KPb<sub>2</sub>BiSe<sub>2</sub>S<sub>2</sub> (space group C2/m) | r2SCAN+rVV10 | mean atomic volume: 28 Å3/atom
Ca2RuCl6 (space group C2/m) | r2SCAN+rVV10 | mean atomic volume: 24 Å3/atom
orthorhombic CaTiO<sub>3</sub> (space group Pnma) | GGA-PBEsol | mean atomic volume: 11 Å3/atom [observed: volume = 11.18 Å³/atom (diffraction)]
Sc2TeS2 (space group R-3m) | r²SCAN | mean atomic volume: 25 Å3/atom
ordered Li<sub>2</sub>PdSn<sub>0.5</sub>Ge<sub>0.5</sub> (space group R3m) | r2SCAN+rVV10 | mean atomic volume: 15 Å3/atom
La<sub>6</sub>AsS<sub>5</sub> (space group C2/m) | r²SCAN | mean atomic volume: 26 Å3/atom
AgIn<sub>8</sub>Al<sub>7</sub>O<sub>24</sub> (space group P-6m2) | r2SCANh | mean atomic volume: 11 Å3/atom
Na<sub>2</sub>CrO<sub>3</sub> (space group Cc) | r²SCAN | mean atomic volume: 13 Å3/atom